Ti2N2Se (P-3m1, #164); MACE-MPA-0 (machine-learned potential); average volume per atom 12.9 Å³ per atom
Cu7Au (P-6m2); SevenNet-l3i5 (machine-learned potential); heat of formation 0.00 eV per atom
SiGe7 (P-4m2, #115), at p = 3 GPa; DFT (PBEsol); average volume per atom 21.7 Å³ per atom
AlPO4 (Cmcm, #63); DFT (PBEsol); bulk modulus B_0 127 GPa; vs measured: bulk modulus 118 GPa
RuCo2Ni (Cm, #8), at p = 4 GPa; optPBE-vdW; total magnetic moment per atom 0.64 μB/atom
HfTiNi2Si2 (R3m, #160), -0.5% biaxial strain parallel to (0001); MACE-MPA-0+D3(BJ) (machine-learned potential); strain energy E_s 0.702 meV/atom; average in-plane stress (tensile positive) -1.535 GPa
ZrPtO4 (I41md, #109); DFT (PBEsol) (remark: doubtful); mean high-frequency relative permittivity 7.750; long-wavelength refractive index n_∞ averaged over polarisation directions 2.784
Ga2B5N6P (R3m, #160); DFT (r2SCAN); DOS within ~0.4 eV of E_F 0.031 states/eV per atom
Fr2HfH6 (P-3m1, #164); HSE06+BSE; electron–hole binding energy of the lowest direct excitonic state 1.507 eV; photon energy of the first optically allowed exciton resonance 1.824 eV
AgZnSeH (R-3m, #166); PET-OMAD-S (machine-learned potential) (remark: without LO-TO splitting); ω_max(Γ) 1482 cm⁻¹
La2InTe (R-3m, #166); SevenNet-l3i5 (machine-learned potential) (remark: doubtful: it relaxed to a cell whose proportions differ from the given one's by over 8%); softest optical mode frequency at q = 0 (negative if unstable) 81.08 cm⁻¹
ZnSc2Zr (P4/mmm, #123); hybrid DFT (HSE06); DOS within ~0.2 eV of E_F 0.643 states/eV per atom; average band velocity magnitude at E_F 3.764 10⁵ m/s
MgZr2Mo (P4/mmm); revTPSS; average volume per atom 20.2 Å³ per atom
SnPtSSe3 (Pm, #6); HSE06+D3; calculated band gap 1.17 eV
W3Mo2 (Fmmm), -0.75% uniaxial strain along [001]; DFT (r2SCAN); lattice parameter a 3.170 angstrom; unit-cell parameter b 4.503 angstrom; c-axis length 22.17 angstrom; ρ 15.61 g/cm^3; average nearest-neighbor distance 2.724 angstrom; shortest center-to-vertex distance in the W coordination polyhedron 2.722 angstrom
Al3GaP4S12Se4 (P1), -0.5% biaxial strain in the (001) plane; DFT (r2SCAN); first-shell Al bond distance (max.) 2.396 angstrom; relative change in the (001) interplanar spacing 0.402 %
TiVNbN3 (P3m1, #156); MACE-MPA-0 (machine-learned potential); average volume per atom 9.7 Å³ per atom
PbO2 (I41/amd, #141), +1% biaxial strain parallel to (100); hybrid DFT (HSE06); average volume per atom 15.9 Å³ per atom; vs measured: unstrained PbO2 (P42/mnm): volume 13.88 Å³/atom (diffraction)
AgNCO (Cmcm, #63), at p = 4 GPa; HSE06+D3; calculated lowest direct bandgap 3.452 eV
Ba2Al2O5 (P4/mmm), at 20 GPa; DD-r2SCANH; calculated band gap 3.46 eV
Cd6Si2NF (Fm-3m, #225), cell parameters taken from Ca6Si2NF; HLE17; DOS within ~0.2 eV of E_F 0.424 states/eV per atom
RbFeCl3 (Pm-3m, #221), -1.5% [001] uniaxial strain; SCAN+rVV10; total magnetic moment per atom 0.00 μB/atom
monoclinic GaTe; PBEsol+D3(BJ); electron band mass 0.11 m_0
PtNi (Pmmn, #59), -2% [001] uniaxial strain; EAM (force field); strain energy E_s 1.859 meV/atom; uniaxial stress (+ tensile, − compressive) -2.446 GPa